DFT results

formula & symmetry & functional & remark & result & measured \\
\hline
MgHgGe2P4 & No. 82 & r2SCAN+rVV10 & - & lattice thermal conductivity along a at 300 K by the Boltzmann equation in r2SCAN 6.15 W/(m K); lattice thermal conductivity along b at 300 K by the Boltzmann equation in r2SCAN 6.15 W/(m K); lattice thermal conductivity along c at 300 K by the Boltzmann equation in r2SCAN 5.39 W/(m K); free path beyond which half of the heat is carried at 300 K by the Boltzmann equation in r2SCAN 117.5 nm; mean lattice thermal conductivity with one isotope of each element at 300 K by the Boltzmann equation in r2SCAN 6.05 W/(m K); share of the heat-carrying phonons' scattering that is by four-phonon collisions at 300 K by the Boltzmann equation in r2SCAN 14.9 % & - \\
YInS3 & No. 11 & r2SCAN & - & lattice thermal conductivity along a at 300 K by the Boltzmann equation in r2SCAN 1.32 W/(m K); lattice thermal conductivity along b at 300 K by the Boltzmann equation in r2SCAN 2.28 W/(m K); lattice thermal conductivity along c at 300 K by the Boltzmann equation in r2SCAN 1.46 W/(m K); free path beyond which half of the heat is carried at 300 K by the Boltzmann equation in r2SCAN 61.7 nm; mean lattice thermal conductivity with one isotope of each element at 300 K by the Boltzmann equation in r2SCAN 1.72 W/(m K); share of the heat-carrying phonons' scattering that is by four-phonon collisions at 300 K by the Boltzmann equation in r2SCAN 29.4 % & - \\
ZnBe3Te4 & No. 215 & r2SCAN & - & lattice thermal conductivity along a at 300 K by the Boltzmann equation in r2SCAN 24.37 W/(m K); lattice thermal conductivity along b at 300 K by the Boltzmann equation in r2SCAN 24.37 W/(m K); lattice thermal conductivity along c at 300 K by the Boltzmann equation in r2SCAN 24.37 W/(m K); free path beyond which half of the heat is carried at 300 K by the Boltzmann equation in r2SCAN 140.6 nm; mean lattice thermal conductivity with one isotope of each element at 300 K by the Boltzmann equation in r2SCAN 27.54 W/(m K); share of the heat-carrying phonons' scattering that is by four-phonon collisions at 300 K by the Boltzmann equation in r2SCAN 7.8 % & - \\
Ca2SiO4 & Imma & r2SCAN & - & lattice thermal conductivity along a at 300 K by the Boltzmann equation in r2SCAN 7.83 W/(m K); lattice thermal conductivity along b at 300 K by the Boltzmann equation in r2SCAN 5.19 W/(m K); lattice thermal conductivity along c at 300 K by the Boltzmann equation in r2SCAN 5.77 W/(m K); free path beyond which half of the heat is carried at 300 K by the Boltzmann equation in r2SCAN 35.0 nm; mean lattice thermal conductivity with one isotope of each element at 300 K by the Boltzmann equation in r2SCAN 6.30 W/(m K); share of the heat-carrying phonons' scattering that is by four-phonon collisions at 300 K by the Boltzmann equation in r2SCAN 4.7 % & - \\
thortveitite-type In2Si2O7 & - & r2SCAN & - & lattice thermal conductivity along a at 300 K by the Boltzmann equation in r2SCAN 9.18 W/(m K); lattice thermal conductivity along b at 300 K by the Boltzmann equation in r2SCAN 7.82 W/(m K); lattice thermal conductivity along c at 300 K by the Boltzmann equation in r2SCAN 10.64 W/(m K); free path beyond which half of the heat is carried at 300 K by the Boltzmann equation in r2SCAN 53.3 nm; mean lattice thermal conductivity with one isotope of each element at 300 K by the Boltzmann equation in r2SCAN 9.30 W/(m K); share of the heat-carrying phonons' scattering that is by four-phonon collisions at 300 K by the Boltzmann equation in r2SCAN 12.0 % & - \\
AgZn3InS5 & No. 1 & r2SCAN & - & lattice thermal conductivity along a at 300 K by the Boltzmann equation in r2SCAN 4.31 W/(m K); lattice thermal conductivity along b at 300 K by the Boltzmann equation in r2SCAN 3.73 W/(m K); lattice thermal conductivity along c at 300 K by the Boltzmann equation in r2SCAN 3.63 W/(m K); free path beyond which half of the heat is carried at 300 K by the Boltzmann equation in r2SCAN 188.5 nm; mean lattice thermal conductivity with one isotope of each element at 300 K by the Boltzmann equation in r2SCAN 3.91 W/(m K); share of the heat-carrying phonons' scattering that is by four-phonon collisions at 300 K by the Boltzmann equation in r2SCAN 20.7 % & - \\
MgCdZn2O4 & No. 121 & r2SCAN & - & lattice thermal conductivity along a at 300 K by the Boltzmann equation in r2SCAN 15.38 W/(m K); lattice thermal conductivity along b at 300 K by the Boltzmann equation in r2SCAN 15.38 W/(m K); lattice thermal conductivity along c at 300 K by the Boltzmann equation in r2SCAN 11.81 W/(m K); free path beyond which half of the heat is carried at 300 K by the Boltzmann equation in r2SCAN 113.8 nm; mean lattice thermal conductivity with one isotope of each element at 300 K by the Boltzmann equation in r2SCAN 14.85 W/(m K); share of the heat-carrying phonons' scattering that is by four-phonon collisions at 300 K by the Boltzmann equation in r2SCAN 9.0 % & - \\
Ag2MgSiSe3S & No. 8 & r2SCAN & - & lattice thermal conductivity along a at 300 K by the Boltzmann equation in r2SCAN 0.87 W/(m K); lattice thermal conductivity along b at 300 K by the Boltzmann equation in r2SCAN 0.68 W/(m K); lattice thermal conductivity along c at 300 K by the Boltzmann equation in r2SCAN 0.69 W/(m K); free path beyond which half of the heat is carried at 300 K by the Boltzmann equation in r2SCAN 7.3 nm; mean lattice thermal conductivity with one isotope of each element at 300 K by the Boltzmann equation in r2SCAN 0.73 W/(m K); share of the heat-carrying phonons' scattering that is by four-phonon collisions at 300 K by the Boltzmann equation in r2SCAN 24.9 % & - \\
BaCaGe & No. 62 & r2SCAN & - & lattice thermal conductivity along a at 300 K by the Boltzmann equation in r2SCAN 1.23 W/(m K); lattice thermal conductivity along b at 300 K by the Boltzmann equation in r2SCAN 1.49 W/(m K); lattice thermal conductivity along c at 300 K by the Boltzmann equation in r2SCAN 1.32 W/(m K); free path beyond which half of the heat is carried at 300 K by the Boltzmann equation in r2SCAN 30.6 nm; mean lattice thermal conductivity with one isotope of each element at 300 K by the Boltzmann equation in r2SCAN 1.36 W/(m K); share of the heat-carrying phonons' scattering that is by four-phonon collisions at 300 K by the Boltzmann equation in r2SCAN 7.3 % & - \\
Cu2CdSiSe3S & Cm & r2SCAN & - & lattice thermal conductivity along a at 300 K by the Boltzmann equation in r2SCAN 3.47 W/(m K); lattice thermal conductivity along b at 300 K by the Boltzmann equation in r2SCAN 3.33 W/(m K); lattice thermal conductivity along c at 300 K by the Boltzmann equation in r2SCAN 3.12 W/(m K); free path beyond which half of the heat is carried at 300 K by the Boltzmann equation in r2SCAN 136.8 nm; mean lattice thermal conductivity with one isotope of each element at 300 K by the Boltzmann equation in r2SCAN 3.27 W/(m K); share of the heat-carrying phonons' scattering that is by four-phonon collisions at 300 K by the Boltzmann equation in r2SCAN 14.3 % & - \\
geikielite (MgTiO3) & No. 148 & r2SCAN+rVV10 & - & lattice thermal conductivity along a at 300 K by the Boltzmann equation in r2SCAN 13.37 W/(m K); lattice thermal conductivity along b at 300 K by the Boltzmann equation in r2SCAN 13.37 W/(m K); lattice thermal conductivity along c at 300 K by the Boltzmann equation in r2SCAN 12.32 W/(m K); free path beyond which half of the heat is carried at 300 K by the Boltzmann equation in r2SCAN 52.5 nm; mean lattice thermal conductivity with one isotope of each element at 300 K by the Boltzmann equation in r2SCAN 13.18 W/(m K); share of the heat-carrying phonons' scattering that is by four-phonon collisions at 300 K by the Boltzmann equation in r2SCAN 4.1 % & thermal conductivity = 6.7 W/(m K) (ceramic, 298 K, 1.7% porosity) \\
Ga2AlN3 & No. 44 & r2SCAN & - & lattice thermal conductivity along a at 300 K by the Boltzmann equation in r2SCAN 149.86 W/(m K); lattice thermal conductivity along b at 300 K by the Boltzmann equation in r2SCAN 114.26 W/(m K); lattice thermal conductivity along c at 300 K by the Boltzmann equation in r2SCAN 116.96 W/(m K); free path beyond which half of the heat is carried at 300 K by the Boltzmann equation in r2SCAN 376.7 nm; mean lattice thermal conductivity with one isotope of each element at 300 K by the Boltzmann equation in r2SCAN 137.05 W/(m K); share of the heat-carrying phonons' scattering that is by four-phonon collisions at 300 K by the Boltzmann equation in r2SCAN 2.0 % & - \\
Cd2Sn2Sb3P & C2 & r2SCAN+rVV10 & without scattering by electrons & lattice thermal conductivity along a at 300 K by the Boltzmann equation in r2SCAN 4.37 W/(m K); lattice thermal conductivity along b at 300 K by the Boltzmann equation in r2SCAN 4.47 W/(m K); lattice thermal conductivity along c at 300 K by the Boltzmann equation in r2SCAN 4.32 W/(m K); mean lattice thermal conductivity with one isotope of each element at 300 K by the Boltzmann equation in r2SCAN 4.42 W/(m K); lattice thermal conductivity in its best direction at 300 K by the Boltzmann equation in r2SCAN 4.47 W/(m K) & - \\
Ba3Al3P5 & R-3c & r2SCAN+rVV10 & - & lattice thermal conductivity along a at 300 K by the Boltzmann equation in r2SCAN 1.27 W/(m K); lattice thermal conductivity along b at 300 K by the Boltzmann equation in r2SCAN 1.27 W/(m K); lattice thermal conductivity along c at 300 K by the Boltzmann equation in r2SCAN 1.63 W/(m K); free path beyond which half of the heat is carried at 300 K by the Boltzmann equation in r2SCAN 74.9 nm; mean lattice thermal conductivity with one isotope of each element at 300 K by the Boltzmann equation in r2SCAN 1.39 W/(m K); share of the heat-carrying phonons' scattering that is by four-phonon collisions at 300 K by the Boltzmann equation in r2SCAN 5.2 % & - \\
PtGeTe & P213 & r2SCAN & - & lattice thermal conductivity along a at 300 K by the Boltzmann equation in r2SCAN 14.55 W/(m K); lattice thermal conductivity along b at 300 K by the Boltzmann equation in r2SCAN 14.55 W/(m K); lattice thermal conductivity along c at 300 K by the Boltzmann equation in r2SCAN 14.55 W/(m K); free path beyond which half of the heat is carried at 300 K by the Boltzmann equation in r2SCAN 100.5 nm; mean lattice thermal conductivity with one isotope of each element at 300 K by the Boltzmann equation in r2SCAN 14.93 W/(m K); share of the heat-carrying phonons' scattering that is by four-phonon collisions at 300 K by the Boltzmann equation in r2SCAN 2.7 % & - \\
La3ScO6 & No. 148 & r2SCAN & - & lattice thermal conductivity along a at 300 K by the Boltzmann equation in r2SCAN 5.57 W/(m K); lattice thermal conductivity along b at 300 K by the Boltzmann equation in r2SCAN 5.57 W/(m K); lattice thermal conductivity along c at 300 K by the Boltzmann equation in r2SCAN 4.90 W/(m K); free path beyond which half of the heat is carried at 300 K by the Boltzmann equation in r2SCAN 67.4 nm; mean lattice thermal conductivity with one isotope of each element at 300 K by the Boltzmann equation in r2SCAN 5.35 W/(m K); share of the heat-carrying phonons' scattering that is by four-phonon collisions at 300 K by the Boltzmann equation in r2SCAN 2.9 % & - \\
pyrite-type ZnSe2 & No. 205 & r2SCAN & - & lattice thermal conductivity along a at 300 K by the Boltzmann equation in r2SCAN 1.43 W/(m K); lattice thermal conductivity along b at 300 K by the Boltzmann equation in r2SCAN 1.43 W/(m K); lattice thermal conductivity along c at 300 K by the Boltzmann equation in r2SCAN 1.43 W/(m K); free path beyond which half of the heat is carried at 300 K by the Boltzmann equation in r2SCAN 11.2 nm; mean lattice thermal conductivity with one isotope of each element at 300 K by the Boltzmann equation in r2SCAN 1.43 W/(m K); share of the heat-carrying phonons' scattering that is by four-phonon collisions at 300 K by the Boltzmann equation in r2SCAN 12.6 % & - \\
KLiZnO2 & No. 12 & r2SCAN & - & lattice thermal conductivity along a at 300 K by the Boltzmann equation in r2SCAN 3.28 W/(m K); lattice thermal conductivity along b at 300 K by the Boltzmann equation in r2SCAN 6.23 W/(m K); lattice thermal conductivity along c at 300 K by the Boltzmann equation in r2SCAN 2.84 W/(m K); free path beyond which half of the heat is carried at 300 K by the Boltzmann equation in r2SCAN 14.6 nm; mean lattice thermal conductivity with one isotope of each element at 300 K by the Boltzmann equation in r2SCAN 4.02 W/(m K); share of the heat-carrying phonons' scattering that is by four-phonon collisions at 300 K by the Boltzmann equation in r2SCAN 13.3 % & - \\
BaY2MgO5 & No. 71 & r2SCAN & - & lattice thermal conductivity along a at 300 K by the Boltzmann equation in r2SCAN 4.70 W/(m K); lattice thermal conductivity along b at 300 K by the Boltzmann equation in r2SCAN 3.95 W/(m K); lattice thermal conductivity along c at 300 K by the Boltzmann equation in r2SCAN 3.12 W/(m K); free path beyond which half of the heat is carried at 300 K by the Boltzmann equation in r2SCAN 6.1 nm; mean lattice thermal conductivity with one isotope of each element at 300 K by the Boltzmann equation in r2SCAN 3.95 W/(m K); share of the heat-carrying phonons' scattering that is by four-phonon collisions at 300 K by the Boltzmann equation in r2SCAN 10.4 % & - \\
MgScAlO4 & No. 160 & r2SCAN & - & lattice thermal conductivity along a at 300 K by the Boltzmann equation in r2SCAN 25.94 W/(m K); lattice thermal conductivity along b at 300 K by the Boltzmann equation in r2SCAN 25.94 W/(m K); lattice thermal conductivity along c at 300 K by the Boltzmann equation in r2SCAN 18.04 W/(m K); free path beyond which half of the heat is carried at 300 K by the Boltzmann equation in r2SCAN 79.8 nm; mean lattice thermal conductivity with one isotope of each element at 300 K by the Boltzmann equation in r2SCAN 23.45 W/(m K); share of the heat-carrying phonons' scattering that is by four-phonon collisions at 300 K by the Boltzmann equation in r2SCAN 5.8 % & MgScAlO4 (R-3m): thermal conductivity = 4.2 W/(m K) (295 K, laser flash); MgScAlO4 (R-3m): thermal conductivity = 6.2 W/(m K) (295 K, dc heated bar) \\
Ce3Pt3Bi4 & No. 220 & r2SCAN & without scattering by electrons or spins; metallic, and in good metals electrons carry most of the heat; the lattice part leaves out scattering by electrons, so may be too high & lattice thermal conductivity along a at 300 K by the Boltzmann equation in r2SCAN 1.06 W/(m K); lattice thermal conductivity along b at 300 K by the Boltzmann equation in r2SCAN 1.06 W/(m K); lattice thermal conductivity along c at 300 K by the Boltzmann equation in r2SCAN 1.06 W/(m K); mean lattice thermal conductivity with one isotope of each element at 300 K by the Boltzmann equation in r2SCAN 1.14 W/(m K); lattice thermal conductivity in its best direction at 300 K by the Boltzmann equation in r2SCAN 1.06 W/(m K) & - \\
Ga2GeTe & I-42d & r2SCAN+rVV10 & - & lattice thermal conductivity along a at 300 K by the Boltzmann equation in r2SCAN 11.06 W/(m K); lattice thermal conductivity along b at 300 K by the Boltzmann equation in r2SCAN 11.06 W/(m K); lattice thermal conductivity along c at 300 K by the Boltzmann equation in r2SCAN 9.57 W/(m K); free path beyond which half of the heat is carried at 300 K by the Boltzmann equation in r2SCAN 91.4 nm; mean lattice thermal conductivity with one isotope of each element at 300 K by the Boltzmann equation in r2SCAN 10.89 W/(m K); share of the heat-carrying phonons' scattering that is by four-phonon collisions at 300 K by the Boltzmann equation in r2SCAN 10.9 % & - \\
AgTa3O8 & Ibam & r2SCAN & - & lattice thermal conductivity along a at 300 K by the Boltzmann equation in r2SCAN 3.67 W/(m K); lattice thermal conductivity along b at 300 K by the Boltzmann equation in r2SCAN 2.63 W/(m K); lattice thermal conductivity along c at 300 K by the Boltzmann equation in r2SCAN 2.81 W/(m K); free path beyond which half of the heat is carried at 300 K by the Boltzmann equation in r2SCAN 3.6 nm; mean lattice thermal conductivity with one isotope of each element at 300 K by the Boltzmann equation in r2SCAN 3.04 W/(m K); share of the heat-carrying phonons' scattering that is by four-phonon collisions at 300 K by the Boltzmann equation in r2SCAN 12.3 % & - \\
LiRhHfO4 & No. 74 & r2SCAN & - & lattice thermal conductivity along a at 300 K by the Boltzmann equation in r2SCAN 14.87 W/(m K); lattice thermal conductivity along b at 300 K by the Boltzmann equation in r2SCAN 14.49 W/(m K); lattice thermal conductivity along c at 300 K by the Boltzmann equation in r2SCAN 7.76 W/(m K); free path beyond which half of the heat is carried at 300 K by the Boltzmann equation in r2SCAN 55.2 nm; mean lattice thermal conductivity with one isotope of each element at 300 K by the Boltzmann equation in r2SCAN 12.42 W/(m K); share of the heat-carrying phonons' scattering that is by four-phonon collisions at 300 K by the Boltzmann equation in r2SCAN 13.1 % & - \\